* SnSSe in C2/m, +1% uniaxial strain along [010]: DFT-PBE (remark: doubtful: the k-points may have missed a band edge, or a crossing of bands) harmonic average of the effective mass of holes over crystal directions 0.647 m₀
* Ca2CuO2Cl2 in I4/mmm: rev-vdW-DF2 lattice parameter a 3.857 Å, c-axis length 14.96 Å, crystal density 3.679 g/cc, average distance from each atom to its closest neighbor 2.323 Å; vs measured: a = 3.868, c = 15.032 Å (single crystal, 293 K, single-crystal X-ray diffraction)
* MgHgAl$_4$O$_8$ in F-43m: DFT-PBEsol G$_H$ 72.56 GPa, polycrystalline Young's modulus (Hill) 192.7 GPa, single-crystal elastic constant C11 248.2 GPa, single-crystal elastic constant C12 155.4 GPa, single-crystal elastic constant C44 97.96 GPa
* Zn4GeSiO8 in P3m1: DFT-PBEsol electron band mass 0.28 m₀